Simulation summary

[GGA-PBE] EuCo2Si2 (europium cobalt silicide) (I4/mmm), -1% biaxial strain in the (001) plane (remark: doubtful): DOS within ~0.2 eV of EF = 0.972 states/eV per atom, spin polarisation of the electronic states near the Fermi level = 50.81 %
[GGA-PBEsol] RuCo2Cu (C2/m), +3.6% uniaxial strain along [010] (remark: not the ground state): lattice parameter a = 8.315 Å, lattice constant b = 2.620 Å, c-axis length = 4.309 Å, mass density = 10.19 g/cm3, nearest-neighbor distance averaged over all atoms = 2.497 Å, shortest Ru–neighbor distance in the first coordination shell = 2.498 Å
[GGA-PBE] NbSiC2 (P63mc), at 12 GPa: volume per atom = 11.7 A^3/atom
[PW91] Mn6FeNi7 (P4/mmm): net spin moment = 2.17 μB/atom
[GGA-PBE] NiAl6 (I4/mmm): DOS within ~0.2 eV of EF = 0.373 states/eV per atom
[GGA-PBE] intermetallic Ru3IrCo3 (P3m1), -2% uniaxial strain along [0001]: mean strain normal to the load axis = 0.499 %
[DFT-LDA] intermetallic Co2Ag3Cu11 (P3m1), -1.6% uniaxial strain along [0001]: mean strain normal to the load axis = 0.454 %
[DFT-LDA] Rb3Sb2Cl9 (P321): directionally averaged hole effective mass (harmonic mean) = 0.816 m_e
[HSE] GeSi3O8 (C2/m): calculated VBM–CBM gap = 5.81 eV
[HSE06@PBE] aluminum tantalate (Cmmm): calculated VBM–CBM gap = 3.74 eV
[AM05] Pb2SeTe (R-3m), at 2 GPa: volume per atom = 30.5 A^3/atom
[GGA-PBEsol] sodium molybdate (Fd-3m): volume per atom = 13.4 A^3/atom [measured: volume = 13.50 Å³/atom (298 K, diffraction)]
[GGA-PBE] GaIn2BP4 (Pm): average P-site bond length (first coordination sphere) = 2.345 Å
[GGA-PBE] CsCl-type ruthenium aluminide, +0.5% biaxial strain in the (111) plane: DOS within ~0.2 eV of EF = 0.799 states/eV per atom, average vF = 5.521 10⁵ m/s, E(ε) − E(0) = 0.935 meV per atom, mean in-plane stress σ∥ (positive = tensile) = 2.023 GPa
[revTPSS] intermetallic Fe2PtNi9 (P4/mmm): DOS within ~0.4 eV of EF = 0.974 states/eV per atom, spin polarisation of the electronic states near the Fermi level = -53.41 %, maximum local spin moment = 2.867 μB
[GGA-PBE] intermetallic RhCuAl4 (P4/mmm): mass density = 4.514 g/cm3, nearest-neighbor distance averaged over all atoms = 2.546 Å, lattice parameter a = 4.292 Å, c-axis length = 5.481 Å, average nearest-neighbor distance at the 10-coordinate Rh site = 2.584 Å
[PET-OMat-S (machine-learned potential)] RuCoTi2Si8 (P2/m): bulk modulus B0 = 128 GPa
[PET-OMat-S (machine-learned potential)] intermetallic MoAl5 (P6322), +2% uniaxial strain along [0001], other dimensions held: E(ε) − E(0) = 5.274 meV per atom, tension-positive uniaxial stress = 5.329 GPa
[CHGNet 0.3.0 (machine-learned potential)] GaAl3As4 (gallium aluminum arsenide) (Amm2), +3% uniaxial strain along [100]: volume per atom = 23.7 A^3/atom
[GGA-PBE] RuCo2NiSi8 (ruthenium cobalt nickel silicide) (P2/m): DOS within ~0.4 eV of EF = 0.340 states/eV per atom
[DFT-LDA] CoNiO3 (cobalt nickel oxide) (R-3): net spin moment = 0.00 μB/atom
[DFT-LDA] InGaO3 (R-3): average electron effective mass = 0.16 m_e
[GGA-PBEsol] CoPt2Ni3Si6 (cobalt platinum nickel silicide) (P4mm), +0.5% biaxial strain in the (001) plane: strain component in the direction normal to (001) = -0.312 %
[GGA-PBEsol] KTe2Se6 (R-3m): volume per atom = 33.3 A^3/atom
[PW91] intermetallic MnPtPdNi (Pmmm), +1.8% shear strain between [001] and [100]: net spin moment = 1.25 μB/atom
[r2SCAN+D3(BJ)] Ga4Te2SeS (P3m1), -1.2% biaxial strain in the (0001) plane: calculated direct gap Eg,dir = 0.606 eV
[PBE0@PBE] HfZrS4 (hafnium zirconium sulfide) (Pc): calculated VBM–CBM gap = 2.25 eV
[GGA-PBE] YbZnS2 (ytterbium zinc sulfide) (R-3m) (remark: 4f levels left out): directionally averaged hole effective mass (harmonic mean) = 0.512 m_e
[GGA-PBE] HfMoS4 (hafnium molybdenum sulfide) (Pm), +1% biaxial strain in the (001) plane: DOS within ~0.2 eV of EF = 0.545 states/eV per atom
[GGA-PBE] BaTiTe2H2 (Pmm2), +1.5% biaxial strain in the (100) plane: calculated direct gap Eg,dir = 0.174 eV
[GFN1-xTB (tight binding)] zinc-blende AlAs (F-43m), +0.75% uniaxial strain along [111]: E(ε) − E(0) = 0.339 meV per atom, tension-positive uniaxial stress = 0.702 GPa
[DFT-LDA] TaNbP2 (tantalum niobium phosphide) (Imm2), Imm2 order with 17% unlike pairs: E_rel (reference: Imm2 ordering, 33% unlike pairs) = 0.206 meV per atom